Simulation summary

orthorhombic LiMgN; DFT (r2SCAN); calculated minimum vertical band gap 2.885 eV; vs observed: LiMgN (alloy, Fm-3m): band gap = 3.2 eV (photoacoustic spectroscopy)
hexagonal LiZnSb; HSE06@PBE; calculated minimum vertical band gap 1.005 eV
BiSbSeTe2, atomically thin sheet, uniaxial strain of -1.5% parallel to the shortest primitive vector; DFT (PBEsol); electron affinity χ 4.39 eV
TaTiSe4 (P-6m2); PBE+D3(BJ); volume 20.6 Å³/atom
PtSnTa2Se8 (P3m1, trigonal); rev-vdW-DF2; calculated Eg 0.00 eV
NbW (Pm-3m); DFT (PBEsol); density of states within about 0.2 eV of the Fermi energy 0.570 states/eV per atom; energy relative to the Cmme phase -7.69 meV atom⁻¹
orthorhombic tridymite (SiO2) (C222_1, orthorhombic); DFT (r2SCAN); volume 14.9 Å³/atom; vs observed: volume = 15.08 Å³/atom (diffraction)
HfSnS2Se2 (P2/m), -0.5% biaxial strain in the (100) plane; PBE+D3(BJ); density of states at the Fermi level 0.147 states/eV per atom; energy difference ΔE with respect to the unstrained lattice 0.463 meV atom⁻¹; average in-plane stress (σxx + σyy)/2 (tensile > 0) -0.625 GPa